Simulation summary

| compound | symmetry | system | expt. | theory | remark | result |
|---|---|---|---|---|---|---|
| Ba3ZrTi2O9 | Amm2 | +1% biaxial strain in the (001) plane | - | rigid-ion Morse (force field) | - | volume 13.7 Å³/atom |
| Nb4Mo3Ni2 | P-3m1 | -0.75% uniaxial strain along [1-100] | - | HSE06 | - | electronic DOS in a window of about ±0.2 eV centered on the Fermi energy 0.642 states/eV per atom; E(ε) − E(0) 0.499 meV atom⁻¹; uniaxial tensile stress (negative in compression) -1.460 GPa |
| MnMoTaV | P4$_{2}$/mmc | - | - | LDA | - | electronic DOS in a window of about ±0.2 eV centered on the Fermi energy 0.666 states/eV per atom |
| InAuAgBa$_{2}$ | Imm2 | +1.2% [010] uniaxial strain | - | r2SCAN | - | lattice constant a 4.817 Å; lattice parameter b 10.04 Å; c 6.458 Å; volumetric mass density 7.380 g/cm3; average nearest-neighbor distance 3.153 Å; shortest Ag nearest-neighbour distance 2.940 Å |
| Cd$_{2}$Ge$_{2}$Sb$_{3}$P | C2 | - | - | HISS+SOC | - | theoretical smallest valence-to-conduction band gap at the same k-point 0.512 eV |
| ZnBeGe$_{2}$N$_{4}$ | Ama2 | - | - | PET-OMAD-S (machine-learned potential) | - | volume 10.3 Å³/atom |
| KCsI$_{2}$O$_{6}$ | Pm | +1.5% (001) biaxial strain | - | GLLB-SC | - | m$_{e}$* 0.65 m₀ |
| C18H10Cl2N2O4 | P21/c | at 6 GPa | C18H10Cl2N2O4 (P21/c) at ambient pressure: volume = 10.73 Å³/atom (300 K, diffraction) | rVV10 | - | volume 8.5 Å³/atom |
| PdV$_{2}$Si$_{2}$ | P4/mbm | -1.5% (001) biaxial strain | - | r2SCAN | - | volume 13.2 Å³/atom |
| VNi2Te6 | C2/m | at 1.5 GPa | - | r2SCAN+D3(BJ) | - | electronic DOS in a window of about ±0.2 eV centered on the Fermi energy 0.338 states/eV per atom; spin polarisation near the Fermi level 23.90 %; maximum spin magnetic moment on a single atom 1.952 μB |
| Ga$_{2}$P$_{2}$SnO$_{8}$ | P-3 | - | - | HSEsol | - | theoretical smallest valence-to-conduction band gap at the same k-point 4.634 eV |
| W$_{5}$Te$_{8}$ | C2/m | - | - | PBEsol | - | electronic DOS in a window of about ±0.4 eV centered on the Fermi energy 0.560 states/eV per atom |
| TiHf$_{2}$SiO$_{8}$ | Cmm2 | -2% (001) biaxial strain | - | PBEsol | - | volume 10.4 Å³/atom |
| Ni$_{4}$Fe$_{3}$W | I4/mmm | - | - | PBEsol | - | volume 11.1 Å³/atom |
| Al$_{3}$Ag$_{4}$La | R-3m | with the lattice vectors of LaPd$_{4}$Al$_{3}$ | - | r2SCAN | - | average nearest-neighbor distance 2.632 Å; average distance from the Ag site to its first coordination shell 2.782 Å |
| Rh$_{2}$MoMn | P4/mmm | - | - | SevenNet-l3i5 (machine-learned potential) | not the ground state | formation energy per atom -0.15 eV per atom |
| HgCa$_{2}$O$_{3}$ | P-3m1 | - | - | PBEsol | doubtful: the cell is unstable against strain in DFT | C$_{11}$ 183.4 GPa; C$_{12}$ 99.65 GPa; C$_{13}$ 82.48 GPa; C$_{33}$ 179.5 GPa; C$_{44}$ -38.12 GPa |
| Cs$_{2}$SeI$_{6}$ | Fm-3m | - | - | r2SCAN+D3(BJ)-ATM | - | volume 42.7 Å³/atom |
| SnZrO$_{4}$ | I4$_{1}$md | - | - | HSE06 | - | volume 12.5 Å³/atom |
| AlCu$_{2}$Nb | Fm-3m | - | - | PBEsol | - | C$_{44}$ 74.71 GPa; ν (Hill average) 0.383; polycrystalline longitudinal elastic wave velocity v$_{l}$ 5.468 km/s; polycrystalline shear wave velocity 2.386 km/s; Debye temperature from elastic constants 334.5 K |
| vacancy-ordered double perovskite cesium hexaiodotellurate(IV) | - | - | - | PBEsol | - | formation energy per atom -1.04 eV per atom |
| RhSb$_{3}$Se$_{3}$S$_{5}$ | Cm | - | - | PBEsol+DMFT | - | theoretical band gap 0.00 eV |
| BaAg2Pd | Cmcm | +0.8% biaxial strain in the (100) plane | - | r2SCAN | - | volume 25.2 Å³/atom |
| ZnSn$_{2}$Mg$_{3}$O$_{6}$ | P4mm | P = 6 GPa | - | LDA | - | theoretical smallest valence-to-conduction band gap at the same k-point 1.598 eV |